1. holmium diboride (P6/mmm), +2% biaxial strain parallel to (0001): PBE net magnetization 1.26 μ_B/atom [lab value: HoB2 (P6/mmm): net moment = 3 μB/atom (in a field of 5 T, at 2 K, by magnetisation, on a single crystal)]